Computed values

Compound & Symmetry & Case & Theory & Remark & Result & lab value \\
\hline
Tl2FeFCl3 & No. 71 & - & HISS & not the ground state & largest spin moment on one atom 3.587 μB & - \\
strontium nickel oxide Sr2NiO4 & No. 227 & - & PBEsol+SOC & - & largest spin moment on one atom 1.936 μB; largest orbital moment on one atom, in size 0.112 μB & - \\
LuFeNO & P4/mmm & - & rSCAN & - & largest spin moment on one atom 3.589 μB & - \\
NaCl-type NpN & - & - & PBEsol & doubtful & largest spin moment on one atom 2.377 μB & ordered moment = 1.4 μB (polycrystal, for Np) \\
HgMnBr6 & C2/m & - & rev-vdW-DF2 & - & largest spin moment on one atom 2.929 μB & - \\
TiMnO3-II & - & (0001) in-plane biaxial strain of -2.4% & LAK & - & largest spin moment on one atom 4.404 μB & unstrained TiMnO3 (R3c): ordered moment = 3.9 μB (for Mn, 2 K, neutron diffraction) \\
C30H16N9 & P-1 & at 2 GPa & BEEF-vdW & - & largest spin moment on one atom 0.000 μB & - \\
calcium rhodium zinc oxide Ca2RhZnO6 & No. 12 & at 10 GPa & r²SCAN & doubtful: two programs disagree under PBEsol & largest spin moment on one atom 1.471 μB & - \\
lanthanum chromium selenide LaCrSe3 & No. 148 & - & PBEsol & - & largest spin moment on one atom 2.797 μB & - \\
lithium cobalt chloride LiCoCl3 & No. 36 & AFM stacking of FM (001) layers & r²SCAN+D3(BJ) & - & largest spin moment on one atom 2.578 μB; energy relative to the ferromagnetic start 0.63 meV per Co atom & - \\
BaFeSb2O6 & No. 146 & - & r²SCAN & - & largest spin moment on one atom 3.642 μB & - \\
magnesium scandium manganese sulfide Mg2Sc3MnS8 & No. 166 & - & HSE06 & - & largest spin moment on one atom 4.058 μB & - \\
C12H20CoN2O12 & No. 12 & - & r²SCAN+rVV10 & - & largest spin moment on one atom 2.681 μB & - \\
titanium manganese chromium oxide TiMnCrO6 & No. 149 & sheared by +2.4% between the [0001] and [1-100] axes & HSE06 & not the ground state & largest spin moment on one atom 2.911 μB & - \\
MnSbS2Br & C2/m & - & r²SCAN+rVV10 & - & largest spin moment on one atom 4.481 μB & - \\
CsRb2RhO4 & I-4m2 & -3% uniaxial strain along [001], other dimensions held & r²SCAN & - & largest spin moment on one atom 0.929 μB; energy relative to the unstrained cell 2.844 meV/atom; uniaxial stress, positive in tension -1.285 GPa & - \\
Hf3TaMn4 intermetallic & No. 123 & - & AM05 & doubtful: the run may have ended in a false, metastable or unconverged electronic or spin state & largest spin moment on one atom 0.022 μB & - \\
rubidium uranium bromide Rb2UBr6 & No. 225 & - & HSE06+SOC & - & largest spin moment on one atom 1.566 μB; largest orbital moment on one atom, in size 3.659 μB & - \\
copper manganese cobalt oxide CuMn2Co3O8 & No. 166 & - & r²SCAN & - & largest spin moment on one atom 4.270 μB & - \\
C10H24N2NiO6 & No. 5 & at 3 GPa & TASK & - & largest spin moment on one atom 1.681 μB & - \\
titanium nickel chloride TiNiCl6 & No. 162 & - & HSE06 & - & largest spin moment on one atom 1.607 μB & - \\
neptunium chloride NpCl3 & No. 176 & - & HSE06 & - & largest spin moment on one atom 3.784 μB & - \\
cesium lithium iron sulfide CsLiFeS2 & No. 67 & FM configuration & TASK & - & largest spin moment on one atom 3.470 μB & - \\
lithium lutetium nickel silicide LiLuNiSi & No. 216 & with the lattice vectors of LiScNiSi & PBEsol & - & largest spin moment on one atom 0.000 μB; Poisson's ratio (Hill average) 0.264; longitudinal speed of sound in a polycrystal 5.574 km/s; transverse speed of sound in a polycrystal 3.157 km/s; elastic Debye temperature 446.0 K & - \\
Cs2MoI3Br3 & P-3m1 & +2% biaxial strain in the (0001) plane, other dimensions held & HSEsol & - & largest spin moment on one atom 1.791 μB & - \\
RhSeSO8 & Cm & - & PBEsol+SOC & - & largest spin moment on one atom 0.516 μB; largest orbital moment on one atom, in size 0.009 μB & - \\
barium tungsten copper oxide Ba2WCuO6 & No. 139 & +2% (001) biaxial strain, out-of-plane dimension fixed & HSE06 & - & largest spin moment on one atom 0.781 μB & - \\
yttrium nickel oxide Y2NiO4 & No. 139 & with the lattice vectors of La2NiO4 & r²SCAN & - & largest spin moment on one atom 1.554 μB & - \\
OsS2Br12 & C2/m & - & HSE06 & - & largest spin moment on one atom 1.446 μB & - \\
Mn2Cl2BrI & No. 8 & collinear up-up-down state & PBEsol & - & largest spin moment on one atom 4.528 μB; energy relative to the parallel start -17.51 meV per Mn atom & - \\
Eu2H3Cl & P-3m1 & +0.8% biaxial strain in the (0001) plane & PBEsol & - & largest spin moment on one atom 6.649 μB; energy relative to the unstrained cell 0.669 meV/atom; mean in-plane stress, positive in tension 0.904 GPa & - \\
CsCrSO6 & P312 & on the lattice of CsMoSO6 & LDA & - & largest spin moment on one atom 1.044 μB & - \\